DFT results

1. AuRbTe [P6_3/mmc, #194], (11-20) slab, 9.4 Å thick layer: DFT-r2SCAN E_vac − E_CBM 2.28 eV
2. AgRbF2 [R-3m, #166], (10-10) slab, 11.8 Å thick layer: DFT-PBEsol IP 4.07 eV
3. V5Se2S2 [C2/m, #12], (001) slab, 6.4 Å thick layer: r2SCAN+D3(BJ) (remark: doubtful) density of electronic states g(E) within roughly 0.2 eV on either side of the Fermi level 0.453 states/eV per atom, electron spin polarization in an energy window around EF 58.71 %, maximum site-projected spin moment 1.748 Bohr magnetons
4. In2Pd5Ge [Pbam, #55], point defect Si(In), 1 out of 8: r2SCAN+SOC density of electronic states g(E) within roughly 0.4 eV on either side of the Fermi level 0.349 states/eV per atom
5. Mo4W2Nb3 [P-3m1, #164], (10-10) slab, 11.7 Å thick layer: r2SCAN+SOC (remark: doubtful) density of electronic states g(E) within roughly 0.2 eV on either side of the Fermi level 0.683 states/eV per atom
6. TlSe-type In0.5Ga0.5Se, (100) slab, 4.0 Å thick layer: DFT-r2SCAN ⟨dNN⟩ 2.574 Å, separation of the film's two opposite outermost atomic planes 2.577 Å, shortest interatomic contact 2.420 Å
7. La6P3As2Bi [P-1, #2], neutral point defect Vac(As), pure-element reservoirs, 36-atom supercell: r2SCAN+D3(BJ) formation enthalpy 3.39 eV
8. Ti2Zn5Si [Pbam], (100) surface, 8.2 Å film: rev-vdW-DF2 (remark: doubtful: it includes the strain energy of another functional's geometry) surface energy γ 1.99 J/m^2
9. Al4Ga4TeSe7 [P3m1, #156], neutral point defect Vac(Ga) (site 4 of 4), 48-atom supercell: r2SCAN+D3(BJ) average nearest-neighbor outward relaxation at the defect site -0.337 Å, greatest distance moved by any host atom 1.508 Å
10. Cu2GeSe3 [Cmc21]: PBEsol+D3(BJ) (remark: doubtful: it includes the strain energy of another functional's geometry) ΔHf -0.04 eV per atom [experimental value: Cu2GeSe3 (Cc): formation enthalpy -170 kJ/mol (at 298 K, by electromotive force measurements)]
11. PdRh5Y6 [Cmmm, #65], (010) slab, 7.2 Å thick layer: DFT-HSE06 computed band gap 0.00 eV
12. Ga5IrZr3 [P-62m, #189], (10-10) slab, 17.2 Å thick layer: DFT-PBEsol workfunction 3.62 eV
13. Al2Hf2Si2C5 [R3m, #160], neutral point defect Si(Al) (3-fold site), pure-element reservoirs, 44-atom supercell: DFT-PBEsol formation enthalpy 1.24 eV
14. RuTiO3 [P2_1/m, #11], point defect Pt(Ti), 1 out of 8: AM05+U M_tot per cell 0.007 Bohr magnetons, maximum site-projected spin moment 0.031 Bohr magnetons
15. A15 AlMo3 [Pm-3n, #223], point defect Nb(Al), 25% Nb substitution: AM05 (remark: doubtful: differences from other cells or methods may come from unequal k-meshes, smearings or other settings) density of electronic states g(E) within roughly 0.4 eV on either side of the Fermi level 0.537 states/eV per atom
16. CoNiAs [Pnma], neutral As-on-Co antisite, 24-atom cell, from the pure elements: MACE-MPA-0 (machine-learned potential) formation enthalpy 2.15 eV
17. Al7Ni2Co3Pt2 [P2/m, #10]: DFT-r2SCAN net magnetization 0.25 Bohr magnetons per atom
18. TiV2C2 [Immm], (010) surface, 4.0 Å film: MS-PBEl workfunction 3.73 eV
19. La2NiGa8 [Cmmm], Sc substituting for La, 1 in 6: DFT-PBEsol ΔE_sub 0.05 eV
20. SnAg2BeSe4 [I-4, #82], (100) slab, 5.9 Å thick layer: DFT-HSE06 IP 5.64 eV
21. AcCN2F [P2_1/m, #11], (010) slab, 8.2 Å thick layer: DFT-HSE06 IP 5.46 eV
22. barium disilicide [P6/mmm, #191], (10-11) slab, 14.5 Å thick layer: OFR2 workfunction 2.98 eV
23. Mo4SSe2Te5 [Cm, #8], neutral point defect Vac(Mo) (site 1 of 4), pure-element reservoirs, 24-atom supercell: rVV10 formation enthalpy 2.73 eV
24. YNiGe2 [Cmcm], (100) surface, 10.1 Å film: HSE03 computed band gap 0.00 eV